| Compound | Space group | System | lab value | Method | Remark | Result |
|---|---|---|---|---|---|---|
| cubic MoO₆Sr₂Zn | - | - | MoO6Sr2Zn (I4/m): band gap 2.7 eV (powder, diffuse reflectance) | PBE0@PBE | - | computed E_gap 4.76 eV |
| lanthanum aluminum oxide | P3m1 | - | LaAlO3 (perovskite, R-3c): band gap 5.6 eV | DFT-PBE | - | computed E_gap 2.01 eV |
| F₄InNa | R3̄m | - | - | DFT (LDA) | - | G_VRH 32.44 GPa; VRH-averaged elastic modulus E 85.38 GPa; C11 139.2 GPa; C12 75.86 GPa; C13 47.98 GPa |
| cubic Mn3Ga | Fm-3m | +1.5% uniaxial strain along [110] | - | MACE-MPA-0 (machine-learned potential) | - | V/N 12.5 Å³/atom |
| Pd₂Pt | P3̄m1 | on the lattice of PtNi2 | - | DFT (LDA) | - | near-Fermi-level density of states (DOS, window half-width ≈ 0.2 eV) 1.409 states/eV per atom; mean Fermi velocity ⟨vF⟩ 4.079 10⁵ m/s |
| cubic zinc(II) sulfide | - | - | - | DFT-PBE | - | ΔE relative to P63mc (form 1) -0.58 meV per atom |
| CoFePt₂ | Fm3̄m | - | - | DFT-PBE | not the ground state | net magnetic moment μ 1.41 μB per atom |
| O₈TiVW₂ | Immm | +2.4% biaxial strain in the (001) plane, other dimensions held | - | DFT-r2SCAN | not the ground state | computed E_gap 0.00 eV |
| GeSi3O8 | P2/m | - | - | DFT-PBEsol | - | harmonic mean of the directional hole effective masses 1.279 m_0 |
| Cd₄SSeTe₂ | Pm | +3% biaxial strain in the (001) plane | - | B3PW91 | doubtful: the step to a band edge, which was taken from another method's bands, may not hold here | computed E_gap 0.78 eV |
| Ag | C2/m | +1.2% biaxial strain in the (001) plane | - | WC | - | near-Fermi-level density of states (DOS, window half-width ≈ 0.2 eV) 0.276 states/eV per atom; mean Fermi velocity ⟨vF⟩ 13.83 10⁵ m/s |
| Cd₆Se₅Te | Cm | +1.6% biaxial strain in the (100) plane | - | DFT (LDA) | - | V/N 28.6 Å³/atom |
| CdCl2-type cobalt dichloride | - | -0.8% uniaxial strain along [11-20] | - | vdW-DF-C09 | - | minimum optical phonon frequency ω_min at the Γ point (imaginary modes negative) 166.1 cm-1 |
| Zr2VW3 | Cmmm | - | - | SevenNet-0 (machine-learned potential) | - | E_form -0.01 eV atom⁻¹ |
| O₆PbSrTi₂ | Pmm2 | - | O6PbSrTi2 (alloy, P4mm): static permittivity 813 (298 K, dielectric measurement at 100 Hz) | DFT-r2SCAN | doubtful: two programs disagree under PBEsol | total (electronic + ionic) dielectric constant 95.4 |
| antiperovskite CFe₃Ga | - | no spin | - | WC | doubtful | near-Fermi-level density of states (DOS, window half-width ≈ 0.4 eV) 1.232 states/eV per atom |
| Co₂GePbPt₂ | P6̄m2 | - | - | DFT-PBE | doubtful: it includes the strain energy of another functional's geometry | E_form 0.21 eV atom⁻¹ |
| Ag₂ClI | R3̄m | - | - | DFT (LDA) | - | E_form -0.42 eV atom⁻¹ |
| C₂GeSi | P3m1 | +1% biaxial strain in the (0001) plane | - | DFT-r2SCAN | - | computed smallest valence-to-conduction band gap at the same k-point 3.452 eV |
| C₅N₈Sn | I4̄ | - | - | DFT-PBEsol | - | computed smallest valence-to-conduction band gap at the same k-point 1.243 eV |
| cadmium manganite | Fddd | - | - | MACE-MPA-0 (machine-learned potential) | doubtful | minimum optical phonon frequency ω_min at the Γ point (imaginary modes negative) 100.1 cm-1 |
| BaNiSe2 | R-3m | - | - | optB88-vdW | doubtful: it includes the strain energy of another functional's geometry | E_form -0.93 eV atom⁻¹ |
| Mg2Zn3O5 | R3m | - | - | DFT-PBE | - | unit-cell edge length a 3.269 Å; c-axis lattice parameter 39.93 Å; ρ 4.378 g/cm3; mean nearest-neighbour distance 1.997 Å |
| InN₆Sc₄Y | Cm | +3.6% shear strain between [010] and [001] | - | DFT-HSE06 | - | computed E_gap 1.63 eV |